| compound | space group | functional | calculated band gap E_g [eV] | expt. |
|---|---|---|---|---|
| RuBa₆Sb₂ | Fm-3m, cubic | r2SCAN+rVV10 | 0.00 | - |
| monoclinic Cu₂SiS₃ | - | DFT-HSE06 | 1.76 | band gap = 2.56 eV (powder) |
| Mg₅SrN₄ | P-3m1, trigonal | DFT-HSE06 | 2.77 | - |
| Mg₅Na₂B₄N₈ | C222, orthorhombic | DFT-HSE06 | 3.54 | - |